compound, space group, case, experiment, theory, remark, result
InI3, P21/c, -, -, r2SCAN+D3(BJ), -, mean atomic volume 44.0 Å^3/atom
tetragonal PdNiGe, "P4/nmm, tetragonal", -1.5% biaxial strain in the (001) plane, -, MACE-MPA-0 (machine-learned potential), -, strain energy per atom 4.054 meV per atom; average in-plane stress (tensile positive) -3.138 GPa
cristobalite-type boron orthophosphate, -, -2% biaxial strain in the (001) plane, -, PET-OMat-S (machine-learned potential), -, strain energy per atom 2.532 meV per atom; average in-plane stress (tensile positive) -1.855 GPa
tetragonal Mn4AuZn3, "P4/mmm, tetragonal", -0.5% uniaxial strain along [100], -, LDA (VWN), -, magnetic moment 1.67 Bohr magnetons per atom
tetragonal CuGaO2 (copper(I) gallium oxide), "P4/mmm, tetragonal", -, CuGaO2 (R-3m): volume = 11.32 Å³/atom (diffraction), MACE-MPA-0 (machine-learned potential), -, mean atomic volume 10.5 Å^3/atom
tetragonal Eu2SeTe, "P4/mmm, tetragonal", -, -, PW91, -, magnetic moment 3.49 Bohr magnetons per atom
CdSeMoO6, -, "sheet, +3% biaxial strain in its plane", -, DFT-PBEsol, -, effective mass of electrons 4.99 m_e
monoclinic Mg3CdZn2O6, "Cm, monoclinic", +2% biaxial strain in the (001) plane, -, DFT-PBE, -, calculated band gap 1.37 eV
Sn3GeO4, Cm, -, -, DFT (LDA), -, formation enthalpy -1.45 eV/atom
hexagonal MoSSe, "P-6m2, hexagonal", -, -, PBE+D3(BJ), -, mean atomic volume 18.4 Å^3/atom
orthorhombic PdPtNi6, "Pmm2, orthorhombic", -, -, DFT-r2SCAN, -, magnetic moment 0.68 Bohr magnetons per atom
monoclinic Cs2HgCl4 (caesium tetrachloromercurate), "P2_1, monoclinic", -1.6% biaxial strain in the (010) plane, -, PBEsol+D3(BJ), doubtful: it relaxed to a cell whose proportions differ from the given one's by over 8%, effective mass of electrons 0.49 m_e